A La_Rh⁰ center in LaRhPF (P4/nmm, No. 129) (32-atom supercell, referenced to the pure elements) was studied in optB88-vdW (remark: doubtful: it includes the strain energy of another functional's geometry), where its defect formation energy equals 3.09 eV.
Within HSE, the (110) surface of Zr5Mo (P4/mmm) (4.7 Å film) (remark: doubtful: it includes the strain energy of another functional's geometry) is found to have a surface energy σ of 1.50 J m⁻².
Within GGA-PBEsol, BaSrCo4O6 (C2/m) (remark: doubtful: it relaxed to a cell whose proportions differ from the given one's by over 8%) is found to have a DOS near E_F (about ±0.4 eV) of 0.743 states/eV per atom, a spin polarisation in the vicinity of the Fermi level of -62.88 %, a largest atomic spin magnetic moment of 1.094 μB and a mixing enthalpy with respect to Cmmm SrCo2O3 and Cmmm BaCo2O3 of 9.163 meV per atom.
Within GGA-PBEsol, a V_Ga⁰ center (3-fold site) in Ba2Sr3Ga5Sn (P-6m2, No. 187) (33-atom supercell, referenced to the pure elements) is found to have a defect formation energy of 1.46 eV.
Within HSE, the MoGe2O6 (0 0 1) surface (C2/c, No. 15) (slab thickness = 7.9 Å) is found to have a spin polarisation in the vicinity of the Fermi level of 100 % and a largest atomic spin magnetic moment of 0.586 μB.
An Al_Ge center in CoGeO3 (C2/c, No. 15) (1 out of 8) was studied in GGA-PBEsol (remark: doubtful: the cell isn't fully relaxed), where its net spin magnetic moment per cell equals 25 μB and its largest atomic spin magnetic moment equals 2.621 μB.
Hg3TeSe2 (Pm) was studied in Stillinger-Weber (force field), where its G_Hill equals 16.80 GPa, its VRH-averaged elastic modulus E equals 45.13 GPa, its maximum zone-centre phonon frequency ω_max of the modelled cell equals 209.8 cm-1, its mixing enthalpy with respect to R3m HgSe and R3m HgTe equals 8.672 meV per atom, its Poisson's ratio (Voigt–Reuss–Hill average) equals 0.343 and its longitudinal wave speed c_L in a polycrystal equals 2.926 km s⁻¹.
A V_Si⁰ center (next to 2 Cu and 1 Si) in Ba3Cu2Si4 (C2/m, No. 12) (27-atom host supercell) was studied in MS1, where its DOS near E_F (about ±0.4 eV) equals 0.461 states/eV per atom.
Pd2Al (I4/mmm, No. 139) was studied in r²SCAN, where its calculated bandgap equals 0.00 eV.
Within GGA-PBEsol, a Pb_In center in AgInSTe (I2_12_12_1, No. 24) (1 out of 8) is found to have a calculated HOMO-LUMO gap of 0.000 eV.
Within r²SCAN, the BaCaAs2 (11-20) surface (P-6m2, No. 187) (slab thickness = 9.5 Å) is found to have a mean nearest-neighbor separation of 2.804 Å, a vertical distance between the film's topmost and bottommost nuclei of 7.292 Å and a minimum interatomic distance of 2.531 Å.
A B_i⁰ center in MoIr6Rh (P-6m2, No. 187) (24-atom supercell, referenced to the pure elements) was studied in r2SCAN+D3(BJ)-ATM, where its defect formation energy equals 1.52 eV.
PrCoGe (P4/nmm, No. 129) was studied in GGA-PBEsol (remark: doubtful: the cells may be in different spin or electronic states, so their differences needn't come from the stated change), where its spin polarisation in the vicinity of the Fermi level equals 81.24 %.
VFe2C (Pna2_1, No. 33) was studied in r2SCAN+rVV10 (remark: doubtful), where its DOS near E_F (about ±0.4 eV) equals 0.608 states/eV per atom, its spin polarisation in the vicinity of the Fermi level equals -33.38 %, its largest atomic spin magnetic moment equals 2.303 μB and its mixing enthalpy with respect to Pnma V3C and Pnma Fe3C equals -23.54 meV per atom.
A 2D slab of CoC4N2H4Cl2 (Cmmm, No. 65) (1-layer) was studied in rVV10 (remark: doubtful), where its energy of cleavage equals 0.32 J m⁻².
Ni3Fe2Cu3 (Cmmm, No. 65) was studied in PET-OMat-S (machine-learned potential) (remark: doubtful: the cell and its end members may not have kept one structure), where its mixing enthalpy with respect to Cmmm Ni3Cu5 and Cmmm Ni3Fe5 equals 40.99 meV per atom.
The (101) surface of α-CuAlBr4 (P-42c) (5.0 Å film) was studied in HSE, where its calculated minimum direct band gap equals 4.510 eV. As measured, bulk CuAlBr4 (P-42c) has an optical gap of 4.39 eV (powder, diffuse reflectance onset).
LaYO3 (P6/mmm) was studied in SevenNet-0 (machine-learned potential), where its formation enthalpy equals -3.28 eV per atom.
Within PBEsol+DMFT, T′-La2CuO4 is found to have a maximum dynamically screened moment of a d shell in the paramagnetic state of 0.154 μB and a highest instantaneous on-site magnetic moment of the d electrons of 0.729 μB.
A V_Rh⁰ center (next to 4 Ni and 8 Rh) in Rh4Ni (I4/mmm, No. 139) (Rh-rich environment, 25 atoms per supercell) was studied in r2SCAN+rVV10, where its defect formation energy equals 1.89 eV.
A Ga_Ge⁰ center (5-fold site) in Ba2AgGa4Ge3 (P-4m2, No. 115) (30-atom supercell, referenced to the pure elements) was studied in MACE-MPA-0 (machine-learned potential), where its defect formation energy equals -0.18 eV.
An Ag_Au center in LaAuAs (P6_3/mmc, No. 194) (1 out of 8) was studied in r²SCAN, where its unit-cell parameter a equals 4.409 Å, its cell length c equals 8.535 Å, its mean dopant-site bond length (CN = 3) equals 2.533 Å and its per-atom volume change ΔV/V_0 equals 0.062 %.
Within HSE, the MgC2 (1 0 0) surface (P4_2/mnm, No. 136) (slab thickness = 3.9 Å) is found to have a calculated minimum direct band gap of 4.843 eV.
Rh substituting for Si in fluorite-type CoSi2 (Fm-3m) (1 in 16) was studied in vdW-DF3-opt2, where its DOS near E_F (about ±0.4 eV) equals 0.368 states/eV per atom.